Computed values

compound; space group; case; theory; calculated bandgap [eV]; measured
MnNi; Cmmm; -; PBEsol+DMFT; 0.00; MnNi (L1_0, P4/mmm): band gap 0 eV (a metal, no gap)
CaPdSn; P21/c; -; HSE06; 0.00; -
Hf₅Os₄Co; P4/mmm; -; PBEsol; 0.00; -
Ge₃Bi₂Te₆; R3̄m; [11̄00], [0001] shear strain component = +1.8%; rev-vdW-DF2; 0.55; unstrained Ge3Bi2Te6 (R-3m): band gap 0.24 eV (0 K, intrinsic conductivity against temperature)
In4AlN3Sb2; Cm; -; PBEsol; 0.00; -
cubic ScN; -; under biaxial strain of +1.5% in the (110) plane; HSE06; 0.86; unstrained ScN (Fm-3m): band gap 0.9 eV
Ca₄Pd₄AlCd; Pmmm; -; r²SCAN; 0.00; -
Sc₂Ga₄AlInO₁₂; C2; uniaxial [100] strain of +1%; HSE06; 4.48; -
Tl2MnSiTe4; I-42m; -; HSE06; 1.10; -
In2Al4P5Sb; P3m1; -; SCAN; 0.60; -
Pb3Hg2Sn3S8; Cm; -; MS1; 0.36; -
NaCaIrH6; P4/nmm; +1.6% biaxial strain in the (001) plane, other dimensions held; DD-RSH-CAM; 5.92; -